Computed values

crystal, symmetry, case, functional, remark, result, measured
In3GaP4, I-43m, -, PET-MAD-S 1.6 (machine-learned potential), without LO-TO splitting, maximum zone-center phonon frequency (no LO-TO splitting) 315 cm⁻¹, -
WC-type MoN, P-6m2, -, PW91, -, electronic density of states near the Fermi level (within about 0.2 eV) 0.564 states/eV per atom; average Fermi velocity 6.063 10⁵ m/s, -
Al1 As3 In3 P1, Pm, -, PET-OMAD-S (machine-learned potential), -, lowest zone-center optical phonon frequency (negative if imaginary) 47.94 cm⁻¹, -
S1 Sb1 Te2 Y2, P-3m1, -, r2SCAN, -, electronic density of states near the Fermi level (within about 0.2 eV) 0.538 states/eV per atom, -
N2 Nb1 O1 Sc1, Cmmm, under uniaxial strain of +1% in the [010] direction, PBE, -, "strain energy 0.766 meV per atom; σ (uniaxial, tension positive) 1.565 GPa", -
Re1 W3, Immm, -, PET-OMat-S (machine-learned potential), -, VRH shear modulus G 142.9 GPa; Young's modulus (Voigt–Reuss–Hill average) 370.3 GPa; Poisson's ratio (Hill) 0.296; vL (polycrystal) 5.059 km/s; isotropic aggregate VS 2.723 km/s; Debye temperature from elastic constants 360.0 K, "W0.75Re0.25 (alloy, A2 (bcc), Im-3m): Debye temperature 351 K (calorimetric, low-temperature limit)"
Ge4 Hf1 Ta1 Zr2, Pmmm, -0.5% biaxial strain parallel to (010), PBE, -, first-shell Zr bond distance (max.) 2.729 Å; strain perpendicular to the (010) plane 0.391 %, -
HfSiS, P4/nmm, +1% biaxial strain in the (001) plane, PBEsol, without LO-TO splitting, maximum zone-center phonon frequency (no LO-TO splitting) 354 cm⁻¹, -
Hf1 O4 Zr1, P2_1/m, under 6 GPa pressure, MACE-MPA-0 (machine-learned potential), -, cell volume per atom 11 Å3/atom, -
Ge1 Si3, C2/m, -, LDA, -, calculated energy band gap 0.3 eV, -
MgAgN, Pnma, +0.8% uniaxial strain along [100], PBEsol, -, a-axis length 7.660 Å; b 3.553 Å; unit-cell edge length c 5.701 Å; D_calc 6.258 g/cm³; mean nearest-neighbour (NN) spacing 2.248 Å; shortest Mg–neighbor distance in the first coordination shell 2.215 Å, -
Al2PAs, R3m, -2% biaxial strain in the (0001) plane, SevenNet-l3i5 (machine-learned potential), -, cell volume per atom 21 Å3/atom, -
In1 N2 Sc1, R3m, -, PBEsol, -, mh* (harmonic average over directions) 0.929 m_0; VRH shear modulus G 45.82 GPa; Young's modulus (Voigt–Reuss–Hill average) 124.1 GPa; elastic stiffness constant C11 229.5 GPa; elastic stiffness constant C12 113.5 GPa, -
Mn1 Te1, Fm-3m, -, rVV10, not the ground state, cell volume per atom 24 Å3/atom, Mn1 Te1 (P63/mmc): volume 25.08 Å³/atom (diffraction)
fluorite-type NiSi2, -, -, LDA, -, elastic stiffness constant C44 79.04 GPa, -
Mo4SSe5Te2, P3m1, +1.6% biaxial strain in the (0001) plane, PBE0@PBE, -, calculated min. direct gap 2.100 eV, -
Re1 S1 Se1, -, "ultrathin sheet, using the WSSe cell parameters", PBE, -, mean nearest-neighbour (NN) spacing 2.443 Å; height difference Δz between the highest and lowest atoms 3.220 Å; average Re-site bond length (6 nearest neighbors) 2.476 Å, -
Ti8Al4CN3, P-3m1, -0.75% biaxial strain in the (10-10) plane, PET-OMat-S (machine-learned potential), -, strain energy 1.521 meV per atom; mean in-plane stress σ∥ (positive = tensile) -2.477 GPa, -
Mo1 Re1 Se8 W2, P3m1, under uniaxial strain of +1% in the [1-100] direction, PBE+D3(BJ), -, mean transverse normal strain -0.181 %, -
hcp Ni, P63/mmc, -, LDA, -, magnetic moment 0.6 μB/atom, "Ni (fcc, Fm-3m): saturation moment per atom 0.6 μB"
ZrSnS2Se2, -, "sheet, +1% biaxial strain in its plane", LDA (VWN), -, electronic density of states near the Fermi level (within about 0.2 eV) 0.160 states/eV per atom, -
TaCuAl2, I-4m2, -, PBEsol, -, ΔHf -0.1 eV atom⁻¹, -
O4 Sc1 Ta1, P-4m2, -, PBEsol, -, ΔHf -3.1 eV atom⁻¹, -
Li2TaNbO6, R3, -1.5% biaxial strain in the (0001) plane, SevenNet-l3i5 (machine-learned potential), -, strain energy 4.820 meV per atom; mean in-plane stress σ∥ (positive = tensile) -4.469 GPa, -